Calculated properties

## wurtzite GaP [P63mc]
B3LYP results
calculated band gap E_g: 2.59 eV
observed: GaP (P63mc): band gap 2.19 eV (nanostructure, film, 10 K, photoluminescence excitation)

## TaRu3Al2(110) [#123], 4.3 Å thin film
mBEEF results
calculated band gap E_g: 0.00 eV

## Pd6AgBi [P4/mmm]
r²SCAN results
lattice constant a: 5.646 Å
lattice constant c: 4.093 Å

## ordered Sn0.5Si0.5O2 [#65], bromine dopant on an oxygen site (3-fold site), 1-in-16 replacement
GGA-PBEsol results
calculated maximum bandgap in the neighbourhood of the Fermi energy: 0.653 eV
calculated energy separation between the highest filled and lowest empty states: 0.000 eV

## Ti3Te [Pm-3m], (111) surface, 14.1 Å film
r²SCAN results
mean distance to the closest neighbouring atom: 2.820 Å
slab thickness d between the centres of the outermost atoms: 12.40 Å
min. internuclear distance: 2.754 Å

## IrCoNi2Al4(100) [#107], 8.0 Å thin film
GGA-PBEsol results
density of electronic states g(E) within roughly 0.2 eV on either side of the Fermi level: 0.533 states/eV per atom

## LiCaSn [P-6m2], (11-20) surface, 9.7 Å film
r²SCAN results
surface energy: 0.80 J/m²

## Ta2GaC MAX phase [P63/mmc], Ag substituting for Ta, 1 in 16
HSE results
density of electronic states g(E) within roughly 0.4 eV on either side of the Fermi level: 0.276 states/eV per atom

## ordered Cd0.5Hg0.5S(010) [#26], 21.5 Å thin film
PET-OMat-S (machine-learned potential) results
surface energy: 0.16 J/m²

## Ti2In2N [R-3m], (11-20) surface, 10.9 Å film
r²SCAN results
density of electronic states g(E) within roughly 0.2 eV on either side of the Fermi level: 0.567 states/eV per atom

## Ni2Au3CuSn6(11-20) [#162], 10.7 Å thin film
vdW-DF-cx results
remark: doubtful: it includes the strain energy of another functional's geometry
surface energy: 1.08 J/m²

## Mg3Cd5S6Se2 [Cm], neutral Li interstitial, 32-atom cell, from the pure elements
DFT-LDA results
remark: doubtful: it includes the strain energy of another functional's geometry
formation energy E_f: -0.10 eV

## Li2SeI6 [#148]
HISS+SOC results
calculated direct band gap: 2.465 eV

## Mg3Cd3SeSTe4 [#8]
mBJ results
calculated band gap E_g: 2.19 eV

## SrRuPb2O6(001) [#14], 4.1 Å thin film
r²SCAN results
E_vac − E_CBM: 4.14 eV

## TiSi [Cmcm], (010) surface, 14.0 Å film
DFT-LDA results
electron work function: 3.76 eV

## ordered Sn0.1Ge0.2Si0.7 [#1], neutral silicon vacancy (site 6 of 7), simulation box of 30 atoms
HSE results
remark: doubtful: the moment doesn't fit the electron count, so bands are partly filled on this k-mesh
calculated energy separation between the highest filled and lowest empty states: 0.000 eV
net spin magnetization integrated over the cell: 1 μ_B
max. atomic spin moment m_s: 0.187 μ_B

## CoIn2(100) [#70], 7.7 Å thin film
HSE results
density of electronic states g(E) within roughly 0.2 eV on either side of the Fermi level: 0.276 states/eV per atom
max. atomic spin moment m_s: 1.863 μ_B

## Ga2SiSe(110) [#122], 10.0 Å thin film
r²SCAN+rVV10 results
ionization potential: 5.21 eV

## SrS2(010) [#15], 9.0 Å thin film
optB88-vdW results
remark: doubtful: it includes the strain energy of another functional's geometry
surface energy: 0.90 J/m²

## Sc4Rh5In(110) [#123], 9.1 Å thin film
r²SCAN results
surface energy: 1.66 J/m²

## Au6InSn3 [#36]
PET-OMat-S (machine-learned potential) results
Voigt–Reuss–Hill shear modulus: 10.83 GPa
Young's modulus (Voigt–Reuss–Hill average): 30.90 GPa
Hill-averaged Poisson ratio: 0.426
polycrystalline longitudinal sound velocity: 2.592 km s⁻¹
polycrystalline transverse sound velocity: 0.930 km s⁻¹
Debye temperature from elastic constants: 112.4 K

## D022 VAl3 [I4/mmm], Co substituting for V, 1 in 9
r²SCAN results
substitution energy E_sub: 1.14 eV

## Ga6N5Sb [#6], neutral nitrogen vacancy (site 5 of 5), 24-atom supercell, referenced to the pure elements
OFR2 results
remark: doubtful: it includes the strain energy of another functional's geometry
formation energy E_f: 2.13 eV

## β-CaB4O7, zinc dopant on a boron site (site 2 of 2), 1-in-16 replacement
PBEsol+D3 results
net spin magnetization integrated over the cell: 1 μ_B
max. atomic spin moment m_s: 0.324 μ_B

## Mg2AuGaSe4(100) [#121], 14.8 Å thin film
DFT-LDA results
E_vac − E_CBM: 5.06 eV

## Ag7Cu2 [C2/m]
HSE results
remark: doubtful
density of electronic states g(E) within roughly 0.4 eV on either side of the Fermi level: 0.218 states/eV per atom

## TiAl3N4(100) [#139], 4.1 Å thin film
optB88-vdW results
density of electronic states g(E) within roughly 0.2 eV on either side of the Fermi level: 0.638 states/eV per atom

## VIr3(10-10) [#194], 9.4 Å thin film
HSE results
electron work function: 5.19 eV

## YLuZn2P2O2 [#10]
vdW-DF2 results
remark: doubtful: it includes the strain energy of another functional's geometry
E_form: -1.97 eV atom⁻¹

## CsAsH(010) [#12], 8.5 Å thin film
MS0 results
E_vac − E_CBM: 2.18 eV

## Pb7Se6Te [R-3m]
HSE results
lattice constant a: 4.398 Å
lattice constant c: 75.41 Å